Simulation summary

At the r²SCAN level, rhombohedral Sn<sub>3</sub>In<sub>2</sub>Ag<sub>3</sub> (No. 166) (remark: doubtful: the k-mesh, or the interpolation on it, may be too coarse) shows a lattice constant a of 6.951 Å, a lattice constant c of 13.28 Å and a mean distance to the nearest neighbour of 2.987 Å.
As measured, C10H18Br2N4S2Sn (P-1) has a = 8.641, b = 7.236, c = 7.337 Å (293 K, X-ray diffraction, on the paper's own axes). At the r2SCAN+D3(BJ) level, triclinic C<sub>10</sub>H<sub>18</sub>Br<sub>2</sub>N<sub>4</sub>S<sub>2</sub>Sn (No. 2) shows a lattice constant a of 6.943 Å, a lattice constant b of 7.254 Å, a lattice constant c of 8.606 Å, a density of 2.155 g/cm³, a mean distance to the nearest neighbour of 1.216 Å and a shortest distance from C to its first shell of neighbours of 1.074 Å.
At the r²SCAN level, Hf3Zr3GeSi2 (P-62m) (+1.5% biaxial strain in the (11-20) plane) shows a lattice constant a of 7.444 Å, a lattice constant c of 3.789 Å, a density of 8.680 g/cm³, a mean distance to the nearest neighbour of 2.788 Å, a shortest distance from Si to its first shell of neighbours of 2.759 Å and a longest distance from Si to its first shell of neighbours of 2.967 Å.
Experimentally, Pt3Fe (isoferroplatinum, Pm-3m) has a density of 18.42 g/cm³ (calculated from X-ray cell). According to PBEsol, tetragonal Pt<sub>3</sub>Fe (No. 139) has a lattice constant a of 3.856 Å, a lattice constant c of 7.702 Å, a density of 18.59 g/cm³, a mean distance to the nearest neighbour of 2.725 Å, a shortest distance from Pt to its first shell of neighbours of 2.725 Å and a longest distance from Pt to its first shell of neighbours of 2.727 Å.
At the r²SCAN level, Al3B4P5As2 (Imm2) (+0.75% biaxial strain in the (010) plane) shows a lattice constant a of 3.517 Å, a lattice constant b of 3.489 Å, a lattice constant c of 36.34 Å, a density of 3.194 g/cm³, a mean distance to the nearest neighbour of 2.159 Å and a shortest distance from Al to its first shell of neighbours of 2.299 Å.
According to HSE06+D3, monoclinic C<sub>8</sub>H<sub>6</sub>Se<sub>2</sub> (No. 14) (under an applied pressure of 1 GPa) (remark: doubtful: two programs disagree under rVV10) has a lattice constant a of 9.279 Å, a lattice constant b of 5.670 Å and a lattice constant c of 7.681 Å.
According to HSE06, tetragonal MoW<sub>3</sub>O<sub>12</sub> (No. 107) (+2% (110) biaxial strain) has a lattice constant a of 7.489 Å, a lattice constant c of 8.148 Å, a density of 6.104 g/cm³, a mean distance to the nearest neighbour of 1.806 Å, a shortest distance from O to its first shell of neighbours of 1.692 Å and a longest distance from O to its first shell of neighbours of 1.902 Å.
At the HSE06+D3 level, triclinic C<sub>6</sub>H<sub>11</sub>NO<sub>5</sub> (No. 1) (under an applied pressure of 1 GPa) shows a lattice constant a of 5.326 Å, a lattice constant b of 5.719 Å, a lattice constant c of 6.395 Å, a density of 1.673 g/cm³, a mean distance to the nearest neighbour of 1.078 Å and a shortest distance from N to its first shell of neighbours of 1.038 Å.